Computed values

wurtzite cadmium selenide (P6_3mc), at 2 GPa / r²SCAN / calculated bandgap: 1.17 eV; vs experiment: CdSe (hexagonal, P63mc) at ambient pressure: band gap 1.74 eV
scandium oxyorthosilicate (Cmc2_1) / HSE06+BSE / lowest direct exciton binding energy: 1.050 eV / lowest optically allowed excitonic transition energy: 5.274 eV / refractive index at 589 nm including excitonic effects: 1.914; vs experiment: Sc2SiO5 (monoclinic C2/c): refractive index 1.86 (single crystal, greatest principal value)
ordered Mg0.2Zn0.8Se0.6Te0.4 (R3m), -2% biaxial strain in the (0001) plane / PET-OMat-S (machine-learned potential) (remark: without LO-TO splitting) / ω_max(Γ): 316 cm^-1
LiZrCu4 (F-43m) / DFT-LDA (remark: doubtful: it includes the strain energy of another functional's geometry) / enthalpy of formation: -0.12 eV per atom
ordered Cs0.5Na0.5MgSb0.25As0.75 (I4mm), -1.2% biaxial strain in the (001) plane / r²SCAN / static dielectric constant ε_0: 11.6
ordered Cs2CaMg0.5Zn0.5As2 (I-42m) / revTPSS (remark: doubtful: it includes the strain energy of another functional's geometry) / enthalpy of formation: -0.72 eV per atom
RbVI3 (P6_3/mmc) / GGA-PBEsol (remark: not the ground state) / net magnetization: 0.60 μB per atom
NbPd4 (I4/m) / vdW-DF2 / enthalpy of formation: -0.32 eV per atom
BaY2O4 (Cmcm) / HSE / calculated bandgap: 4.43 eV
ordered CrTe0.75Se1.25 (R3) / r²SCAN / electronic DOS in a window of about ±0.4 eV centered on the Fermi energy: 0.557 states/eV per atom / spin polarization around the Fermi energy: 10.65 % / maximum zone-centre phonon frequency ω_max of the modelled cell: 247.3 cm^-1 / highest spin magnetic moment among all atomic sites: 3.139 μ_B / enthalpy of mixing ΔH_mix from the Pa-3 end members CrSe2 and CrTe2: 21.50 meV per atom
BeGeN2 (I-42d), +0.8% biaxial strain in the (100) plane / GGA-PBEsol / V/N: 9.4 Å³/atom
Be3ZnSe4 (P-43m), +0.5% biaxial strain in the (110) plane / GGA-PBEsol / energy difference ΔE with respect to the unstrained lattice: 0.361 meV per atom / average of the two in-plane principal stresses (tension taken as positive): 0.791 GPa
diamond cubic silicon (Fd-3m) / HISS / V/N: 19.9 Å³/atom; vs experiment: volume 20.02 Å³/atom (diffraction)
Ni4Ag (R-3m), on the lattice of Pd4Ag / WC / net magnetization: 0.56 μB per atom
LiCaCO3F (P-6m2) / GGA-PBEsol / V/N: 12.9 Å³/atom
NaAg3HfS4 (P-43m) / TASK / m_e*: 0.38 m0